Zn2ZrSiO6 (R3); MACE-MPA-0 (machine-learned potential); compression modulus 186 GPa
Sn5Ga3 (C2/m), on the lattice of In5Ga3; PBE; computed bandgap 0.00 eV
ordered Cd0.5Zn0.5Se0.5Te0.5 (P3m1); PBE; volume 29.4 Å^3/atom
ordered Cd0.4Zn0.6O (R3m); PBE (remark: doubtful: the gap is so narrow that the bands may be crossed or inverted); computed minimum vertical band gap 0.019 eV; vs observed: Cd0.4Zn0.6O (alloy, wurtzite, P63mc): optical gap = 2.95 eV (direct, electrodeposited polycrystalline film, optical transmission)
Sr2ZrPbO6 (P4/mmm); r2SCAN; volume 14.6 Å^3/atom
lanthanum yttrium lutetium oxide LaYLu2O6 (Pm), +1% uniaxial strain along [100]; revTPSS; harmonic average of the effective mass of holes over crystal directions 0.975 m_0; strain energy -1.964 meV per atom; axial stress under uniaxial loading (tensile positive) 1.247 GPa
In3P2As (I-4m2); PET-OMAD-S (machine-learned potential); compression modulus 61 GPa
CsSr2AsI2 (P-6m2); GW (G0W0@PBE); computed minimum vertical band gap 1.284 eV
lithium vanadium fluoride Li2VF6 (P-3m1); PBE+D3(BJ); volume 15.0 Å^3/atom
SC16 GaAs, -1.5% biaxial strain in the (111) plane; GFN1-xTB (tight binding); strain energy 3.688 meV per atom; mean biaxial stress (tension positive) -1.792 GPa
NaAgBrI (R3m); PBE; unit-cell parameter a 4.412 angstrom; c-axis lattice parameter 20.94 angstrom; density ρ 4.766 g/cc; mean NN distance 2.972 angstrom
SrNi2As2 (I4/mmm), +1.2% biaxial strain in the (001) plane; PBE; strain perpendicular to the (001) plane -2.754 %
cesium lead tin iodide CsPbSnI5 (Fmmm); LDA; formation energy -1.27 eV atom⁻¹
ordered In0.5Ga1.5O3 (R-3); HSE06@PBE; computed minimum vertical band gap 3.792 eV; vs observed: In0.5Ga1.5O3 (alloy, monoclinic beta-Ga2O3 type (dominant), C2/m): band gap = 4.55 eV (film)
intermetallic ErYInCd (F-43m); PET-OMat-S (machine-learned potential); compression modulus 57 GPa
LiAgIn2Se4 (I-4); PBEsol; computed bandgap 0.76 eV
lead cadmium telluride PbCdTe2 (P3m1); PET-OMat-S (machine-learned potential); lowest optical phonon frequency at Γ (imaginary shown as negative) 16.68 cm-1
TaSbO5 (Pm); MACE-MPA-0 (machine-learned potential) (remark: doubtful; without LO-TO splitting); top zone-centre optical mode 854 cm-1
ordered Sn0.5Ge0.25Si0.25O2 (P2/m), -2% biaxial strain in the (001) plane; PBEsol; strain energy 8.563 meV per atom; mean biaxial stress (tension positive) -6.369 GPa
silver sulfide AgS3 (Im-3m); PET-OMat-S (machine-learned potential) (remark: without LO-TO splitting); top zone-centre optical mode 239 cm-1
Lu4Ag2LiCuS8 (Cm), -1.5% biaxial strain in the (001) plane; PBEsol; volume 20.0 Å^3/atom
tetragonal BaTiO3 (P4mm), +2.4% biaxial strain in the (110) plane; PBE (remark: doubtful); harmonic average of the effective mass of holes over crystal directions 1.346 m_0
barium calcium tungsten sulfide Ba2CaWS6 (I4/m); PBEsol; volume 24.2 Å^3/atom
WSeS (P-6m2); HSE06@PBE; computed minimum vertical band gap 2.009 eV; vs observed: WSeS (alloy, P63/mmc): optical gap = 1.77 eV (1 layer, micro-photoluminescence peak)